Simulation summary

GaU [Cmmm, orthorhombic], started as Cmmm / DFT (r2SCAN) (remark: doubtful) / volume per atom: 20.0 Å3/atom; vs expt.: GaU (Cmcm): volume = 21.03 Å³/atom (diffraction)